When Ag2WSe4 (space group I-42m) is calculated with r2SCAN+rVV10 (remark: without LO-TO splitting), the maximum zone-center phonon frequency (no LO-TO splitting) is 288 cm^-1. We ran r2SCAN+U on Ag3Ni(PO4)2 (space group C2/m) (remark: has imaginary modes; without LO-TO splitting) and found that its maximum zone-center phonon frequency (no LO-TO splitting) is 1038 cm^-1. When ZnGaAlF6 (space group P312) is calculated with r²SCAN (remark: without LO-TO splitting), the maximum zone-center phonon frequency (no LO-TO splitting) is 566 cm^-1. We ran r²SCAN on half-Heusler NbIrGe (remark: without LO-TO splitting) and found that its maximum zone-center phonon frequency (no LO-TO splitting) is 219 cm^-1. We ran r2SCAN+rVV10 on Rb2Si2S5 (space group C2/c, no. 15) (remark: without LO-TO splitting) and found that its maximum zone-center phonon frequency (no LO-TO splitting) is 643 cm^-1. When CaWON2 (space group Pmc2_1, no. 26) is calculated with r²SCAN (remark: has imaginary modes; without LO-TO splitting), the maximum zone-center phonon frequency (no LO-TO splitting) is 1002 cm^-1. We ran r2SCAN+rVV10 on GeP2Se6 (space group R3, no. 146) (remark: without LO-TO splitting) and found that its maximum zone-center phonon frequency (no LO-TO splitting) is 471 cm^-1. When Sr2AlRuO6 (space group Fm-3m, no. 225) is calculated with r²SCAN (remark: without LO-TO splitting), the maximum zone-center phonon frequency (no LO-TO splitting) is 821 cm^-1. When MgSnF4 (space group P-1, no. 2) is calculated with r²SCAN (remark: without LO-TO splitting), the maximum zone-center phonon frequency (no LO-TO splitting) is 496 cm^-1. We ran r2SCAN+rVV10 on Sn2GeS4 (space group Cm, no. 8) (remark: has imaginary modes; without LO-TO splitting) and found that its maximum zone-center phonon frequency (no LO-TO splitting) is 409 cm^-1. We ran r2SCAN+rVV10 on CuIn3Se5 (space group P1, no. 1) (remark: without LO-TO splitting) and found that its maximum zone-center phonon frequency (no LO-TO splitting) is 231 cm^-1. We ran r2SCAN+rVV10 on Au(O2)F (space group C222_1, no. 20) (remark: has imaginary modes; without LO-TO splitting) and found that its maximum zone-center phonon frequency (no LO-TO splitting) is 1096 cm^-1. We ran r²SCAN on BaIn2F8 (space group C2/m, no. 12) (remark: without LO-TO splitting) and found that its maximum zone-center phonon frequency (no LO-TO splitting) is 470 cm^-1. As measured, LaCuO2 (R-3m) has a highest zone-centre phonon of 652 cm⁻¹ (3-layer polytype, powder, Raman). When delafossite LaCuO2 is calculated with r²SCAN (remark: without LO-TO splitting), the maximum zone-center phonon frequency (no LO-TO splitting) is 651 cm^-1. We ran r²SCAN on FeU2S5 (space group C2/c, no. 15) (remark: without LO-TO splitting) and found that its maximum zone-center phonon frequency (no LO-TO splitting) is 333 cm^-1. When SbB3O6 (space group C2, no. 5) is calculated with r²SCAN (remark: without LO-TO splitting), the maximum zone-center phonon frequency (no LO-TO splitting) is 1480 cm^-1. We ran r²SCAN on NiAs-type TiSe (remark: has imaginary modes; without LO-TO splitting) and found that its maximum zone-center phonon frequency (no LO-TO splitting) is 278 cm^-1. We ran r²SCAN on CaPdF6 (space group P-31c) (remark: without LO-TO splitting) and found that its maximum zone-center phonon frequency (no LO-TO splitting) is 658 cm^-1. When InTe (space group P-6m2, no. 187) is calculated with r2SCAN+rVV10 (remark: without LO-TO splitting), the maximum zone-center phonon frequency (no LO-TO splitting) is 206 cm^-1. When CaSeO4·2H2O (space group C2/c, no. 15) is calculated with r2SCAN+rVV10 (remark: without LO-TO splitting), the maximum zone-center phonon frequency (no LO-TO splitting) is 3575 cm^-1. When BiInSe2 (space group R3m, no. 160) is calculated with r2SCAN+rVV10 (remark: without LO-TO splitting), the maximum zone-center phonon frequency (no LO-TO splitting) is 155 cm^-1. When CuCrZrS4 (space group Cm, no. 8) is calculated with r²SCAN (remark: without LO-TO splitting), the maximum zone-center phonon frequency (no LO-TO splitting) is 387 cm^-1. We ran r2SCAN+U on LaMn2O5 (space group Pbam) (remark: without LO-TO splitting) and found that its maximum zone-center phonon frequency (no LO-TO splitting) is 666 cm^-1. When AgNi2RuO6 (space group R3, no. 146) is calculated with r2SCAN+U (remark: without LO-TO splitting), the maximum zone-center phonon frequency (no LO-TO splitting) is 605 cm^-1.